DFT results

vdW-DF2 run on Mg2LaZn3 [P6/mmm] finished: density of states within about 0.4 eV of the Fermi level = 0.549 states/eV per atom
PBEsol run on Ti₂MoAu [P4/mmm, #123], (110) slab, 4.5 Å thick layer finished: surface energy = 2.04 J/m²
HSE06 run on V4C2Si [Cmcm], neutral V vacancy (3-fold site), 42-atom cell finished: density of states within about 0.4 eV of the Fermi level = 0.395 states/eV per atom
HSE06 run on V₃C [Pnma, #62] finished: computed band gap = 0.00 eV
PBEsol run on CaLa₂RuO₆ [P2₁/c, #14] finished: largest spin moment on one atom = 1.196 μB
MS-B86bl run on Mo₃SnS₆Se₂ [P3m1, #156], arsenic-on-sulfur substitution (As_S) (site 2 of 6), substituted fraction x = 1/18 (remark: doubtful: it includes the strain energy of another functional's geometry) finished: substitution energy = 1.51 eV
HISS run on LiRaAgAs₂ [I4̄m2, #119], (100) slab, 6.9 Å thick layer finished: work function = 2.87 eV
LDA run on Pt₃Ni₂Au [P4/mmm, #123], (110) slab, 7.7 Å thick layer finished: computed band gap = 0.00 eV
MACE-MPA-0 (machine-learned potential) run on MoCr4 [I4/m], (100) surface, 9.7 Å film finished: surface energy = 2.97 J/m²
r²SCAN+rVV10 run on MoRh3Zn2 [P4/mmm] finished: energy of formation = -0.36 eV per atom
r²SCAN run on kesterite Cu₂ZnGeS₄ [I4̄, #82], cadmium-on-copper substitution (Cd_Cu) (site 1 of 2), substituted fraction x = 1/8 finished: substitution energy = 0.89 eV
r²SCAN run on Hf2FePdCu2Al2 [Pmm2], neutral Cu-on-Hf antisite, 32-atom cell finished: density of states within about 0.4 eV of the Fermi level = 0.431 states/eV per atom, net spin moment of the cell = 0.000 μB, largest spin moment on one atom = 2.291 μB
r²SCAN run on Ti₃InO [Cmcm, #63], neutral missing oxygen atom (v_O), 30-atom supercell, referenced to the pure elements finished: defect formation energy = 6.11 eV
optB88-vdW run on PtCu₄ [I4/mmm, #139], (110) slab, 7.7 Å thick layer finished: computed band gap = 0.00 eV
TASK run on CrPd₂O₆, neutral missing oxygen atom (v_O) (next to 1 Cr and 2 Pd) in a sheet, 27-atom host supercell (remark: doubtful: the run may have ended in a false, metastable or unconverged electronic or spin state) finished: ionization potential = 7.32 eV
r²SCAN run on Ca₂La₃Ir₂ [C2/m, #12], (110) slab, 7.5 Å thick layer finished: work function = 2.78 eV
WC run on KAuCl₂ [C2/m, #12], (100) slab, 16.3 Å thick layer finished: ionization potential = 6.39 eV
HSE06+D3(BJ) run on WSSe [Pnma, #62] finished: computed band gap = 1.52 eV [lab value: WSSe (P3m1): optical gap = 1.89 eV (film, 1 layer, 4 K, reflectance contrast and photoluminescence)]
HSE12s run on Cr3N [P6322], (11-20) surface, 4.6 Å film (remark: doubtful: it includes the strain energy of another functional's geometry) finished: surface energy = 2.35 J/m²
PET-OMat-S (machine-learned potential) run on ordered RbCl₀.₈I₀.₂ [I4/mmm, #139], (110) slab, 10.1 Å thick layer finished: surface energy = 0.07 J/m²
HSE06 run on Lu₄Te₂SeS [P2/m, #10] finished: energy of formation = -1.58 eV per atom
PBEsol run on Ta₇Mo [R3̄m, #166], (112̄0) slab, 4.6 Å thick layer finished: work function = 4.66 eV
vdW-DF2 run on Nb4VN5 [P-6m2], neutral V vacancy, 40-atom cell, from the pure elements (remark: doubtful: it includes the strain energy of another functional's geometry) finished: defect formation energy = 2.98 eV
LDA run on alpha-TeO₂, (100) slab, 12.1 Å thick layer finished: ionization potential = 6.01 eV
PBEsol run on ordered Sn₁.₅Si₃.₅C [Cm, #8] finished: volume = 18.2 Å³ per atom
LDA run on CoPt₃Ni₂ [C2/m, #12] finished: net moment = 0.67 μB per atom
LDA run on Ga₂S₃ [I4₁md, #109], aluminum-on-gallium substitution (Al_Ga), substituted fraction x = 1/16 (remark: doubtful: it includes the strain energy of another functional's geometry) finished: substitution energy = -1.00 eV
PBEsol run on Cu3Ag4AuAl [Cm] finished: energy of formation = -0.02 eV per atom
HSE06 run on TiAl₂ [C2/m, #12], lead-on-titanium substitution (Pb_Ti), substituted fraction x = 1/18 finished: density of states within about 0.4 eV of the Fermi level = 0.356 states/eV per atom
HSE06 run on CsHSe [R3m, #160], neutral hydrogen self-interstitial (Hᵢ), 36-atom supercell, referenced to the pure elements finished: defect formation energy = 1.35 eV
vdW-DF2 run on Ti₄Ir₂Co [R3̄m, #166], (0001) slab, 13.8 Å thick layer (remark: doubtful: it includes the strain energy of another functional's geometry) finished: surface energy = 1.36 J/m²
r²SCAN run on TiVC₂ [P6₃/mmc, #194], (112̄0) slab, 7.4 Å thick layer (remark: doubtful: the cells may be in different spin or electronic states, so their differences needn't come from the stated change) finished: surface energy = 3.14 J/m²